* CoGaSn in F-43m: r2SCAN+rVV10 volume 17 A^3/atom
* Sc2PBi in P63/mmc, +1.5% biaxial strain in the (11-20) plane: OFR2 average DOS within approximately ±0.2 eV of the Fermi level 0.512 states/eV per atom, E_strained − E_unstrained 3.542 meV/atom, average of the two in-plane principal stresses (tension taken as positive) 1.543 GPa
* Ba2GaSbO6 in Fm-3m: DFT (PBEsol) K0 154 GPa
* Al5N2P3 in R3m, -0.8% uniaxial strain along [11-20]: DFT (PBEsol) E_strained − E_unstrained 0.385 meV/atom, applied uniaxial stress (σ > 0 for tension) -1.048 GPa
* CdHgZn2Se4 in Amm2: r2SCAN meta-GGA electron band mass 0.07 mₑ
* Cd2Zn4S3Se3 in P3m1: DFT (PBEsol) electron band mass 0.11 mₑ
* BiTeF in P3m1, +0.8% uniaxial strain along [11-20]: HSE06+D3 calculated Eg 1.7 eV
* Ba4Cd4SiGe3 in I4mm: r2SCAN+SOC E_f -0.5 eV/atom
* CdHgMn2Te4 in P3m1, with the lattice vectors of CdHgZn2Te4: PET-OMat-S (machine-learned potential) (remark: without LO-TO splitting) highest Γ-point phonon frequency 189 cm-1
* powellite (CaMoO4), +2% isotropic strain within the (001) plane: DFT (PBEsol) volume 13 A^3/atom [experiment: unstrained CaMoO4 (I41/a): volume 12.98 Å³/atom (diffraction)]
* HfS in I4_1md: r2SCAN meta-GGA unit-cell parameter a 3.399 Å, c 11.85 Å, ρ 10.22 g/cc, ⟨dNN⟩ 2.599 Å
* Mn4Al3GaGe4 in I4mm: DFT (PBEsol) average DOS within approximately ±0.4 eV of the Fermi level 0.546 states/eV per atom, DOS spin polarization near EF -41.37 %, modulus of rigidity (Hill average) 67.03 GPa, VRH-averaged elastic modulus E 172.9 GPa, C11 239.1 GPa, C12 78.69 GPa
* Mn2CoZn in P4mm, (100)-plane biaxial strain: +1.5%, cell clamped out of plane: r2SCAN meta-GGA ⟨dNN⟩ 2.547 Å, minimum distance from Co to its nearest neighbors 2.477 Å, longest center-to-vertex distance in the Co coordination polyhedron 3.076 Å
* brannerite-type CuV2O6 in C2/m: DFT (PBEsol) calculated Eg 0.2 eV
* NbZrTa2N4 in Pmm2, with the lattice vectors of HfZrTa2N4: HSE06 hybrid DFT calculated Eg 0.0 eV
* Ti3ZnIn2 in P4/mmm: DFT (PBEsol) average DOS within approximately ±0.4 eV of the Fermi level 0.939 states/eV per atom, highest Γ-point phonon frequency of the simulation cell 269.1 cm-1
* Sr2CrNbO6 in C2/m, ε_[010] = +1%, uniaxial: r2SCAN+rVV10 (remark: not the ground state) maximum local spin moment 2.486 μ_B
* MgLu2SiO6 in I4/m: HSE06 hybrid DFT calculated Eg 5.7 eV
* MgAg3 in I4/mmm: DFT-LDA average DOS within approximately ±0.2 eV of the Fermi level 0.276 states/eV per atom, Fermi-surface average of vF 12.82 10⁵ m/s, intraband plasma frequency ωp (isotropic average) 8.651 eV, bare in-plane plasma frequency ωp,ab 8.533 eV, intraband plasma energy for polarisation parallel to the c axis 8.884 eV, ⟨ρλ⟩ (orientational average) 8.906 10⁻¹⁶ Ω m²
* Ge4S2SeTe in P4mm: DFT-LDA frequency of the lowest Γ-point optical mode (negative values denote imaginary frequencies) -90.57 cm-1
* B5NAs4 in Imm2: r2SCAN meta-GGA E_f 0.0 eV/atom
* HfCu in P4/nmm: HISS (remark: without LO-TO splitting) highest Γ-point phonon frequency 179 cm-1
* HfZr3C2N2 in Pmmm: PET-MAD-S 1.6 (machine-learned potential) E_f -1.6 eV/atom
* TiIr2In in P4/mmm: PET-OMat-S (machine-learned potential) K0 196 GPa
* Mo3Ru in P4/mmm: r2SCAN meta-GGA average DOS within approximately ±0.2 eV of the Fermi level 1.140 states/eV per atom, Fermi-surface average of vF 3.645 10⁵ m/s, intraband plasma frequency ωp (isotropic average) 6.731 eV, bare in-plane plasma frequency ωp,ab 6.985 eV, intraband plasma energy for polarisation parallel to the c axis 6.191 eV, ⟨ρλ⟩ (orientational average) 5.441 10⁻¹⁶ Ω m²
* VNbWC3 in I4mm: DFT (PBEsol) average DOS within approximately ±0.2 eV of the Fermi level 0.480 states/eV per atom, modulus of rigidity (Hill average) 206.3 GPa, VRH-averaged elastic modulus E 512.2 GPa, C11 622.0 GPa, C12 266.5 GPa, C13 127.3 GPa
* MgZnS2 in P-4m2, +2% biaxial strain in the (001) plane: r2SCAN meta-GGA calculated minimum direct band gap 3.063 eV
* Hf3MoSi2 in P2/m: r2SCAN+rVV10 (remark: doubtful: the average over energy may be far from the value at the Fermi level itself, and can even change the other way) average DOS within approximately ±0.4 eV of the Fermi level 0.551 states/eV per atom
* ScIrRhGa in F-43m: MACE-MPA-0 (machine-learned potential) volume 15 A^3/atom
* Ta4Al2CN in P-3m1: r2SCAN meta-GGA phonon-limited basal-plane resistivity at 300 K 14.66 μΩ·cm, 300 K lattice-scattering resistivity along c 78.01 μΩ·cm, λ 0.298, conduction-electron mean free path at 300 K 10.39 nm
* chalcopyrite CuGaSe2 in I-42d, at p = 0.5 GPa: r2SCAN meta-GGA (remark: without LO-TO splitting) highest Γ-point phonon frequency 251 cm-1 [experiment: CuGaSe2 (I-42d) at ambient pressure: highest zone-centre phonon 257 cm⁻¹ (polarised infrared reflectivity)]
* CsSrAs in P4/nmm: DFT (PBEsol) (remark: doubtful) relative permittivity εr (electronic contribution, averaged over directions) 6.362, directionally averaged long-wavelength refractive index 2.522